First-principles data

r2SCAN+D4 gives GaB₂ (P6/mmm) an average volume per atom of 9 Å³/atom.
vdW-DF-C09 gives RbCl2F (P4/mmm) (+1% uniaxial strain along [100]) an average volume per atom of 26 Å³/atom.
PET-OMAD-S (machine-learned potential) predicts that BSi2P (I-42d) (at 12 GPa) has an average volume per atom of 14 Å³/atom.
GFN1-xTB (tight binding) predicts that Ga4PAs2Sb (P-42m) has an average volume per atom of 25 Å³/atom.
MACE-MPA-0 (machine-learned potential) gives YCuAu₂ (I4/mmm) an average volume per atom of 20 Å³/atom.
rMS-RPBEl predicts that BaRuFeO₆ (P312) (remark: doubtful) has an average volume per atom of 15 Å³/atom.
r2SCAN+rVV10 gives tetragonal BaPbO3 (I4/mcm) an average volume per atom of 16 Å³/atom. Measurements on BaPbO3 (C2/m) find a volume of 15.47 Å³/atom (diffraction).
rev-vdW-DF2 predicts that LiCuGa₂Se₄ (I4̄) has an average volume per atom of 23 Å³/atom.
MACE-MPA-0 (machine-learned potential) gives CaAlGaSe₄ (Ama2) an average volume per atom of 26 Å³/atom.
PET-MAD-S 1.6+D3(BJ) (machine-learned potential) gives B₄PAsSb₂ (Amm2) (-0.75% biaxial strain parallel to (010)) an average volume per atom of 15 Å³/atom.
HSE06 gives luzonite-type InGa3P4 (P-43m) an average volume per atom of 22 Å³/atom.
HSE06 gives zincblende HgTe an average volume per atom of 35 Å³/atom. Measurements on it find a volume of 33.50 Å³/atom (diffraction).
vdW-DF3-opt2 gives SiSTe (R3̄m) an average volume per atom of 22 Å³/atom.
PBEsol predicts that BaCaHgSb2 (Cmc21) has an average volume per atom of 32 Å³/atom.
r2SCAN+SOC predicts that Na₂TlPS₄ (I4̄2m) has an average volume per atom of 25 Å³/atom.
r²SCAN gives ordered Mg₀.₂Cd₀.₈S₀.₄Se₀.₆ (Imm2) (+1.5% biaxial strain parallel to (001)) an average volume per atom of 27 Å³/atom.
r²SCAN predicts that CdGaSbTe (R3m) has an average volume per atom of 32 Å³/atom.
LDA gives BaZn₅ (P6/mmm) an average volume per atom of 19 Å³/atom.
PBEsol gives InSnP (F4̄3m) an average volume per atom of 26 Å³/atom.
PBEsol predicts that MnAu₄ (I4/m) has an average volume per atom of 16 Å³/atom.
TM gives Mn₃Si (Pm3̄n) (remark: doubtful) an average volume per atom of 11 Å³/atom. In experiments on Mn3Si (Fm-3m), the volume is 11.67 Å³/atom (diffraction).
PBEsol predicts that La₃ZnIn₂ (P4/mmm) has an average volume per atom of 28 Å³/atom.
CHGNet 0.3.0+D3(BJ) (machine-learned potential) gives ilmenite-type MgGeO₃ (uniaxial strain ∥ [0001]: -2%) an average volume per atom of 10 Å³/atom. Measurements on unstrained MgGeO3 (R-3) find a volume of 9.67 Å³/atom (diffraction).
r²SCAN gives Mo2RhNi (I4/mmm) an average volume per atom of 14 Å³/atom.
PBEsol predicts that Ti₂VW (Fm3̄m) has an average volume per atom of 15 Å³/atom.
SCAN+rVV10 gives TiRuAl2 (F-43m) an average volume per atom of 14 Å³/atom.
HSE06 predicts that Ni2PdGe (P4/mmm) has an average volume per atom of 12 Å³/atom.
EAM (force field) gives WAg2 (Immm) an average volume per atom of 17 Å³/atom.
LDA gives α-PtO₂ (P6₃mc) (+1% biaxial strain parallel to (0001)) an average volume per atom of 11 Å³/atom.
optPBE-vdW predicts that CaTlInBr₄ (Cm) has an average volume per atom of 35 Å³/atom.
PBEsol gives LaPdIn2 (Cmcm) an average volume per atom of 23 Å³/atom. Measurements on it find a volume of 23.24 Å³/atom (diffraction).
r2SCAN+D3(BJ) predicts that hexagonal GeO₂ (-1.5% biaxial strain parallel to (0001)) has an average volume per atom of 13 Å³/atom. Measurements on unstrained GeO2 (P3121) find a volume of 13.54 Å³/atom (298 K, diffraction).